First-principles data

formula; symmetry; system; theory; remark; result; measured
Cd4SSe3; Pmn21; Te substituting for Se (site 1 of 2), 1 in 12; r²SCAN; -; "lattice parameter a 8.624 Å; cell length b 7.469 Å; c-axis lattice parameter 7.032 Å; average distance from the dopant site to its 4 nearest neighbors 2.806 Å; relative variation of the volume per atom 1.278 %"; -
Cu2CoSiO5; C2/m; In substituting for Co, 1 in 4; r²SCAN; -; "lattice parameter a 9.461 Å; cell length b 6.319 Å; c-axis lattice parameter 7.982 Å; average distance from the dopant site to its 6 nearest neighbors 2.174 Å; relative variation of the volume per atom 2.515 %"; -
Mo2Nb2C3; No. 12; hafnium replacing niobium, 1-in-8 replacement; r²SCAN; -; "lattice parameter a 10.45 Å; cell length b 3.123 Å; c-axis lattice parameter 5.389 Å; average distance from the dopant site to its 5 nearest neighbors 2.265 Å; relative variation of the volume per atom 0.898 %"; -
wurtzite-derived Zn2PN3; -; -; GGA-PBEsol; -; "lattice parameter a 9.306 Å; cell length b 5.434 Å; c-axis lattice parameter 4.939 Å; ρ_calc 5.418 g/cm3; mean nearest-neighbour (NN) spacing 1.757 Å; mean bond length at the P site for 4-fold coordination 1.666 Å"; a = 9.418, b = 5.44, c = 4.948 Å (powder X-ray diffraction, on the paper's own axes)
IrAl3; P63/mmc; In substituting for Al (3-fold site), 1.85% In; r²SCAN; -; "lattice parameter a 4.286 Å; c-axis lattice parameter 7.740 Å; relative variation of the volume per atom 0.665 %"; -
1T-PtS2; -; cobalt replacing platinum, 11.1% Co doping; r2SCAN+rVV10; -; "lattice parameter a 3.539 Å; c-axis lattice parameter 4.949 Å; average distance from the dopant site to its 6 nearest neighbors 2.281 Å; relative variation of the volume per atom -4.142 %"; -
InNaCs2H6; No. 225; -; GGA-PBEsol; -; lattice parameter a 8.729 Å; -
PdFeZr2; No. 123; -; r²SCAN; -; "lattice parameter a 3.275 Å; c-axis lattice parameter 6.553 Å; ρ_calc 8.144 g/cm3; mean nearest-neighbour (NN) spacing 2.810 Å; smallest interatomic separation 2.783 Å"; -
Ga2Zn3CdAg2S8; No. 1; chlorine replacing sulfur (site 2 of 8), 1-in-16 replacement; HSE; -; "lattice parameter a 6.470 Å; cell length b 6.833 Å; c-axis lattice parameter 7.937 Å; average distance from the dopant site to its 4 nearest neighbors 2.641 Å; relative variation of the volume per atom 1.817 %"; -
CuBSSe; No. 9; bromine replacing sulfur, 1-in-10 replacement; r²SCAN; -; "lattice parameter a 7.345 Å; cell length b 7.296 Å; c-axis lattice parameter 5.943 Å; average distance from the dopant site to its 2 nearest neighbors 2.274 Å; relative variation of the volume per atom 2.075 %"; -
CrTi4Zr2N7; No. 139; vanadium replacing titanium (site 2 of 2), 25% V doping; GGA-PBEsol; not the ground state; "lattice parameter a 3.053 Å; c-axis lattice parameter 29.89 Å; average distance from the dopant site to its 6 nearest neighbors 2.150 Å; relative variation of the volume per atom -0.993 %"; -
MnAg2MgO4; No. 10; -; r²SCAN; -; "lattice parameter a 5.184 Å; cell length b 2.961 Å; c-axis lattice parameter 6.405 Å"; -
SnRh5; No. 12; -; r²SCAN; -; "lattice parameter a 8.667 Å; cell length b 3.907 Å; c-axis lattice parameter 5.488 Å; ρ_calc 11.91 g/cm3; mean nearest-neighbour (NN) spacing 2.680 Å; conventional unit-cell parameter β 108.2 deg"; -
Cu8Pd; -; (100)-oriented film, roughly 12 Å in thickness, corresponding to a {110} face of the cubic parent; GGA-PBEsol; -; "lattice parameter a 3.611 Å; cell length b 7.640 Å; mean nearest-neighbour (NN) spacing 2.481 Å; vertical height h between the lowest and highest atoms 10.02 Å"; -
RhKS2; No. 12; -; HSE; -; "lattice parameter a 3.641 Å; c-axis lattice parameter 6.994 Å; ρ_calc 4.263 g/cm3; mean nearest-neighbour (NN) spacing 2.586 Å; mean bond length at the S site for 3-fold coordination 2.400 Å"; -
Sn4Cu3Au4Ni; No. 47; -; r²SCAN; -; "lattice parameter a 4.031 Å; cell length b 4.153 Å; c-axis lattice parameter 12.79 Å"; -
PdPt3Te8; No. 12; phosphorus replacing tellurium (site 1 of 3), 1-in-24 replacement; r²SCAN; -; "lattice parameter a 10.86 Å; cell length b 8.064 Å; c-axis lattice parameter 8.864 Å; average distance from the dopant site to its 3 nearest neighbors 2.446 Å; relative variation of the volume per atom -0.564 %"; -
CuCaSb; No. 194; -; r²SCAN; -; "lattice parameter a 4.432 Å; c-axis lattice parameter 8.238 Å; ρ_calc 5.341 g/cm3; mean nearest-neighbour (NN) spacing 2.801 Å; smallest interatomic separation 2.559 Å"; a = 4.452, c = 8.133 Å (powder XRD)
CaYPd8B2; P-31m; -; r²SCAN; -; "lattice parameter a 5.404 Å; c-axis lattice parameter 7.537 Å"; -
Sn3Pb5Te8; No. 65; -; r²SCAN; -; "lattice parameter a 12.94 Å; cell length b 12.95 Å; c-axis lattice parameter 6.490 Å"; -
AgCd2AlS4; I-42m; -; r²SCAN; -; "lattice parameter a 5.818 Å; c-axis lattice parameter 11.00 Å"; -
Ti2CSi; P63/mmc; Sn substituting for Si, 1 in 8; r²SCAN; -; "lattice parameter a 3.062 Å; c-axis lattice parameter 12.91 Å; average distance from the dopant site to its 6 nearest neighbors 2.788 Å; relative variation of the volume per atom 1.951 %"; -
Hf3VS4Se4; Pm; -; r2SCAN+D3(BJ); -; "lattice parameter a 5.923 Å; cell length b 3.609 Å; c-axis lattice parameter 12.55 Å; ρ_calc 6.378 g/cm3; mean nearest-neighbour (NN) spacing 2.524 Å; conventional unit-cell parameter β 90.00 deg"; -
MoBi6O12; No. 148; sulfur replacing oxygen (next to 2 Bi), 1-in-24 replacement; HSE; -; "lattice parameter a 11.12 Å; c-axis lattice parameter 9.406 Å; average distance from the dopant site to its 2 nearest neighbors 2.634 Å"; -
Al2Mo3W3; No. 155; -; r²SCAN; -; "lattice parameter a 7.012 Å; c-axis lattice parameter 8.587 Å; ρ_calc 12.17 g/cm3; mean nearest-neighbour (NN) spacing 2.551 Å; smallest interatomic separation 2.479 Å"; -
TiPt4Ni3Si8; Pm; Au substituting for Pt (site 2 of 4), 1 in 8; r²SCAN; -; "lattice parameter a 5.947 Å; cell length b 3.519 Å; c-axis lattice parameter 10.85 Å; average distance from the dopant site to its 10 nearest neighbors 2.700 Å; relative variation of the volume per atom 0.751 %"; -
δ-Sb2Te; -; tin replacing antimony (site 1 of 3), 1-in-24 replacement; r2SCAN+D3(BJ); -; "lattice parameter a 4.288 Å; c-axis lattice parameter 17.89 Å; average distance from the dopant site to its 3 nearest neighbors 2.926 Å; relative variation of the volume per atom -0.165 %"; -
CuSiO3; No. 11; nickel replacing copper, 1-in-6 replacement; r2SCAN+rVV10; "not the ground state; doubtful: the run may have ended in a false, metastable or unconverged electronic or spin state"; "lattice parameter a 2.828 Å; cell length b 8.523 Å; c-axis lattice parameter 4.641 Å; average distance from the dopant site to its 4 nearest neighbors 1.863 Å; relative variation of the volume per atom 0.136 %"; -
NiFe2Mn; No. 166; -; GGA-PBEsol; doubtful; "lattice parameter a 2.435 Å; c-axis lattice parameter 24.10 Å; ρ_calc 9.069 g/cm3; mean nearest-neighbour (NN) spacing 2.428 Å; smallest interatomic separation 2.426 Å"; -
Pb3Mg2S4Se; No. 12; -; r²SCAN; -; "lattice parameter a 6.945 Å; cell length b 4.009 Å; c-axis lattice parameter 17.03 Å"; -
Ca3SeC3; P-6m2; -; r²SCAN; -; "lattice parameter a 4.086 Å; c-axis lattice parameter 9.247 Å; ρ_calc 2.922 g/cm3; mean nearest-neighbour (NN) spacing 2.129 Å; mean bond length at the Se site for 6-fold coordination 2.968 Å"; -
Al4PdIr2La; No. 166; -; r²SCAN; -; "lattice parameter a 4.234 Å; c-axis lattice parameter 27.27 Å"; -